Calculated properties

Compound  Symmetry  System  Method  Cell volume per atom [Å³ per atom]  observed
monoclinic Al$_{2}$GaBAs$_{4}$  Cm  ε_[100] = +2.4%, uniaxial  SevenNet-l3i5+D3(BJ) (machine-learned potential)  20.5  -
monoclinic SbGaSe$_{2}$Te  Cm  -  PBE+D3(BJ)  25.3  -
trigonal In$_{3}$AgNi  P3m1  +0.5% (10-10) biaxial strain  PET-MAD-S 1.6 (machine-learned potential)  19.9  -
rhombohedral AlGaO$_{3}$  R3c  -1% (0001) biaxial strain  DFT-PBE  9.3  -
Al7P3Sb4  Imm2  -  DFT-PBE  25.9  -
L12 Pb$_{3}$Na  -  -  DFT (LDA)  26.8  volume 28.93 Å³/atom (diffraction)
paraelectric NbLiO$_{3}$  -  -  PET-MAD-S 1.6 (machine-learned potential)  10.6  volume 10.29 Å³/atom (diffraction)
rock-salt LaS  Fm-3m  -  DFT-PBE  25.5  volume 24.24 Å³/atom (diffraction)
monoclinic Sn$_{2}$Ni$_{3}$Ag$_{2}$  Cm  -3% (010) biaxial strain  MACE-MPA-0 (machine-learned potential)  16.8  -
monoclinic CdMg$_{2}$Cl$_{6}$  C2/m  -  PET-OMAD-S+D3(BJ) (machine-learned potential)  21.8  -
wolframite-type NbScO$_{4}$  -  -  MACE-MPA-0 (machine-learned potential)  12.1  -
Ga4AlNSb4  Cm  -  DFT-PBE  25.5  -
hexagonal AuScGe  P6$_{3}$mc  -  TPSS  18.6  volume 18.34 Å³/atom (diffraction)
cubic Ta$_{2}$CaO$_{6}$  Fm-3m  -  SevenNet-0 (machine-learned potential)  13.9  Ta2CaO6 (Pnma): volume 12.41 Å³/atom (diffraction)
tetragonal TaTiBa$_{2}$O$_{6}$  P4/mmm  -  DFT-PBE  13.6  -
rocksalt BN  -  -  DFT-r2SCAN  5.3  BN (F-43m): volume 5.91 Å³/atom (diffraction)
rhombohedral Sn$_{3}$S$_{2}$Se$_{4}$  R3  -  PET-MAD-S 1.6+D3(BJ) (machine-learned potential)  25.0  -
monoclinic Zn$_{3}$Cd$_{3}$S$_{5}$Se  Cm  -  PET-OMAD-S (machine-learned potential)  22.4  -
rhombohedral SnCd$_{2}$SiO$_{6}$  R3  -  DFT-PBEsol  11.7  -
trigonal TaSbF  P3m1  -  PBE+D3(BJ)  18.2  -
WMoO6  P4/mmm  at 5 GPa  MACE-MPA-0 (machine-learned potential)  14.0  -
orthorhombic FeMgK$_{2}$F$_{6}$  Cmmm  -  PBE+U  14.0  -
monoclinic Ni$_{3}$PtGe$_{4}$  Pm  -  DFT-PBE  14.7  -
orthorhombic SnPb$_{3}$S$_{2}$Se$_{2}$  Pmmm  -  PET-OMAD-S (machine-learned potential)  26.6  -